When Nd2NiO4 [I4/mmm, no. 139] is calculated with SevenNet-0 (machine-learned potential), the atomic volume is 13.8 Å3/atom. In experiments on it, the volume is 12.96 Å³/atom (diffraction).
We ran PBEsol on Zn3PBi [Pmmm, no. 47] (under 16 GPa) and found that its atomic volume is 17.3 Å3/atom.